At the r2SCAN+rVV10 level, hexagonal Ga₂SeS (space group P-6m2, hexagonal) shows an a-axis length of 3.669 angstrom and a c of 15.79 angstrom.

According to r2SCAN+D3(BJ), a sheet of trigonal In₂SeS (space group P-3m1, trigonal) (2L) has an EA of 4.62 eV.

At the MACE-MPA-0 (machine-learned potential) level, the (100) surface of Ni3Fe (space group I4/mmm) (5.2 Å film) shows a specific surface energy of 2.43 J/m2.

At the MACE-MPA-0 (machine-learned potential) level, cubic Fe (0 0 1) (space group Fm-3m, cubic) (5.1-Å-thick slab) shows a specific surface energy of 2.26 J/m2. As measured, Fe (phase not stated) has a mean surface energy of 1.915 J/m² (at high temperature, zero creep).

According to DFT (PBE), Pb2Cd2SeS3 (space group I4/mmm) has a D(E) averaged from about 0.4 eV below to about 0.4 eV above EF of 0.140 states/eV per atom.

According to DFT (LDA), the (100) surface of Ru3Ga (space group I4/mmm) (7.4 Å film) has a vacuum work function of 5.12 eV.

At the DFT (PBEsol) level, orthorhombic TaVO₄ (1 0 0) (space group Cmmm, orthorhombic) (13.1-Å-thick slab) shows a D(E) averaged from about 0.2 eV below to about 0.2 eV above EF of 0.412 states/eV per atom and a DOS spin polarization near EF of 67.15 %.

According to DFT (PBEsol), rock-salt CdO (1 1 0) (8.3-Å-thick slab) has a vacuum work function of 4.94 eV.

According to DFT (PBEsol), hexagonal LaRu₃Si₂ (space group P6/mmm, hexagonal) has a D(E) averaged from about 0.4 eV below to about 0.4 eV above EF of 0.841 states/eV per atom.

At the rev-vdW-DF2 level, substitutional boron on the carbon site (site 3 of 4) in trigonal Si₂CGe (space group P3m1, trigonal) (1 out of 12) shows a D(E) averaged from about 0.4 eV below to about 0.4 eV above EF of 0.156 states/eV per atom.

At the PET-OMat-S (machine-learned potential) level, orthorhombic MnCoNi₂ (space group Pmmm, orthorhombic) (remark: without LO-TO splitting) shows a maximum zone-center phonon frequency (no LO-TO splitting) of 268 cm^-1.

According to rigid-ion Morse (force field), thortveitite (Sc2Si2O7) (space group C2/m) has an average volume per atom of 11.7 Å³/atom. When it is measured, the volume is 11.47 Å³/atom (diffraction).

At the DFT (PBEsol) level, CoPtB (space group Fmmm) (remark: doubtful: the average over energy may be far from the value at the Fermi level itself, and can even change the other way) shows a D(E) averaged from about 0.4 eV below to about 0.4 eV above EF of 0.885 states/eV per atom and a DOS spin polarization near EF of -45.89 %.

According to DFT (PBEsol), Pt6SiGe3 (space group C2/m) has a crystallographic density Dx of 15.01 g/cc, a mean nearest-neighbor separation of 2.549 angstrom, an a-axis length of 12.24 angstrom, a cell length b of 3.348 angstrom, a c of 7.645 angstrom and a cell angle beta (conventional cell) of 90.25 degrees.

At the DFT (PBE) level, Ga substituting for Si in Hf2Zr2Si4Se3S (space group Cm) (1 in 16) (remark: doubtful) shows an energy of substitution of 0.71 eV.

At the DFT (PBE) level, tetragonal SnGeO₄ (space group I4₁md, tetragonal) shows a calculated minimum direct band gap of 0.756 eV.